Computed values

r²SCAN gives a (0001)-oriented rhombohedral Mg$_{4}$Ta$_{2}$WO$_{12}$ surface (space group R$\bar{3}$) a surface energy σ of 1.14 J m⁻². r²SCAN gives orthorhombic NaCaNb$_{2}$O$_{6}$ (space group Pmn2$_{1}$) a ΔE$_{f}$ of -2.93 eV/atom. r2SCAN+rVV10 predicts that rhombohedral In$_{3}$BrCl$_{3}$ (space group R3c) has a crystal density of 4.62 g/cm3, an energy relative to competing phases of 155 meV/atom, a cohesive energy per atom of 2.82 eV/atom and an electronic density of states at the Fermi level N(E$_{F}$) of 0.53 per eV per atom. r2SCAN+rVV10 gives tetragonal ZnCoS$_{2}$ (space group P$\bar{4}$m2) a crystal density of 4.21 g/cm3, an energy relative to competing phases of 16 meV/atom and a cohesive energy per atom of 3.92 eV/atom. r2SCANh gives orthorhombic I titanium dioxide a static dielectric constant κ of 30.0. When TiO2 (Pbca) is measured, the static permittivity is 80 (brookite, natural mineral sample). r2SCANh gives tetragonal Pb$_{4}$La$_{4}$Ti$_{7}$O$_{24}$ (space group I4/mmm) an atomic volume of 12.5 A^3/atom. r²SCAN gives tetragonal Zr$_{9}$Ru (space group P4/m) a total magnetic moment per atom of 0.00 Bohr magnetons per atom. r2SCAN+rVV10 predicts that the (001) Cs2DyAg3Te4 surface (space group Pnma) has a surface energy σ of 0.29 J m⁻². r2SCAN+rVV10 predicts that Sr2AuTe (space group R-3m) has a transport spin polarization (negative if minority spins dominate) of 0.00 %, a root-mean-square band velocity at E$_{F}$ of 4.11 10⁵ m/s, a ħω_p (minimum over directions) of 2.12 eV, a ρ$_{0λ}$ of 32.6 10⁻¹⁶ Ω m², a product of bulk resistivity and mean free path along the most favourable axis of 28.0 10⁻¹⁶ Ω m² and a resistivity–mean free path product along the least favorable axis of 48.7 10⁻¹⁶ Ω m². r²SCAN gives monoclinic Ta$_{2}$Ni$_{4}$Pt (space group C2/m) an atomic volume of 13.1 A^3/atom. r2SCAN+rVV10 gives monoclinic CuCdAuSiTe$_{4}$ (space group Pc) a κ$_{L}$ along a at room temperature (BTE, r2SCAN) of 0.55 W m-1 K-1, a phonon thermal conductivity along b at room temperature from r²SCAN Boltzmann transport calculations of 0.42 W m-1 K-1, a lattice thermal conductivity along [001] at room temperature obtained by solving the BTE with r2SCAN force constants of 0.43 W m-1 K-1, a phonon MFP at 50% of cumulative κ$_{L}$ at room temperature from the Boltzmann transport equation with r2SCAN of 19.8 nm, an isotope-pure κ$_{ph}$ at room temperature, averaged over directions (BTE, r2SCAN) of 0.48 W m-1 K-1 and a Γ$_{4ph}$/Γ$_{total}$ of heat-carrying phonons at room temperature (r2SCAN, BTE) of 27.8 %. r2SCAN with independent particles and HSE06's gap, where absorption reaches 1 per μm predicts that trigonal GaSbHBr (space group P3m1) has a photon energy at which the absorption coefficient reaches 1 μm⁻¹ of 1.44 eV. r2SCAN+rVV10 predicts that tetragonal Cu$_{2}$ZnGaTe$_{4}$ (space group I$\bar{4}$2m) has a K$_{0}$ of 58 GPa. r²SCAN predicts that rhombohedral Li$_{5}$Sn$_{2}$ (space group R$\bar{3}$m) has an atomic volume of 18.1 A^3/atom. Measurements on Li5Sn2 (R-3m) find a volume of 18.37 Å³/atom (diffraction). HSE06 gives tetragonal ScSbSe$_{2}$S (space group I4/m) (carriers: electrons) a HSE06 minimum same-k energy spacing from the lowest conduction band to the next near the conduction band minimum (up to 5 eV) of 0.04 eV and a HSE06-calculated limited DOS effective mass of electrons of 0.92 m_0. r2SCAN+rVV10 predicts that hexagonal BSCl (space group P6$_{3}$mc) has a calculated band gap of 2.89 eV.